Simulation summary

Formula	Symmetry	Case	Theory	Remark	Volume [Å³/atom]	expt.
MgCd2Se2Te	Cmc21	-	r2SCAN	-	30.0	-
tetragonal Ag1 Li1 Se4 Si1 Zn1	I-4, tetragonal	-	LDA	-	22.4	-
MnGa	P213	-	PBEsol	-	13.0	-
orthorhombic ordered Mg₀.₇₅Zn₀.₂₅O	Cmmm, orthorhombic	P = 8 GPa	PET-MAD-S 1.6 (machine-learned potential)	-	9.0	-
orthorhombic TiCuAl intermetallic	Imma, orthorhombic	-	r2SCAN	-	14.5	-
Cd3Zn3SeTe5	P3m1	at 1.5 GPa	PBEsol	-	29.1	-
tetragonal zinc oxide ZnO	P4₂/mnm, tetragonal	-	rSCAN	-	12.4	ZnO (P63mc): volume = 11.80 Å³/atom (diffraction)
trigonal SrMgCu₂Ag₂ intermetallic	P-3m1, trigonal	-	PET-OMAD-S (machine-learned potential)	-	20.0	-
Cu2GeS2Te	Cm	-	PBEsol	-	20.4	-
Ti2PdAl3	R-3m	-	PBEsol	-	15.5	-
TeSe3O	P1	-1% biaxial strain in the (010) plane	MACE-MPA-0 (machine-learned potential)	-	28.4	-
monoclinic iron aluminum oxide FeAlO₄	P2₁/c, monoclinic	-	r2SCAN	not the ground state	8.9	-
trigonal ordered Mg₀.₂₅Cd₀.₇₅S	P3m1, trigonal	-1.5% [0001] uniaxial strain	SCAN+rVV10	-	24.2	-
CsRbNiO2	Cmcm	-	PBEsol	-	23.8	-
tetragonal yttrium titanium germanide YTiGe	P4/nmm, tetragonal	-	MS0	-	21.0	volume = 20.85 Å³/atom (diffraction)
monoclinic Mg1 Mn3 Se1 Te3	C2, monoclinic	-	PBEsol	-	28.2	-